LDA gives CaZnSn (space group P63mc) (at 1 GPa) a volume per atom of 21 Å³/atom. Experimentally, CaZnSn (P63mc) at ambient pressure has a volume of 23.86 Å³/atom (diffraction).